First-principles data

Crystal & Space group & System & Functional & Remark & Result & lab value \\
\hline
Ca2ThS4 & Cmmm & - & r²SCAN+D3(BJ)-ATM & - & average volume per atom 27.0 A^3/atom & - \\
VNi₆Sn & P4/mmm & - & PBEsol & - & average volume per atom 11.6 A^3/atom & - \\
Ag₂CdPbS₂Se₂ & Fmm2 & applied [100]–[010] shear of +3.6% & MACE-MPA-0 (machine-learned potential) & without LO-TO splitting & top zone-centre optical mode 254 cm⁻¹ & - \\
LaNaOS & P4/nmm & - & HSE06 & - & calculated min. direct gap 4.245 eV & - \\
LaYInZn & F-43m & - & r²SCAN & - & lattice constant a 7.560 angstrom; calculated density 6.272 g/cc; average nearest-neighbor distance 3.274 angstrom & - \\
TiCu₂Al & P6₃/mmc & - & r²SCAN+D3(BJ)-ATM & - & E_form -0.28 eV per atom & - \\
MgGa₂SiN₄ & I-42m & - & PBEsol & - & average volume per atom 11.0 A^3/atom & - \\
ScAl₃C₃ & P6₃/mmc & - & PBEsol & - & average volume per atom 11.5 A^3/atom & volume 11.68 Å³/atom (diffraction) \\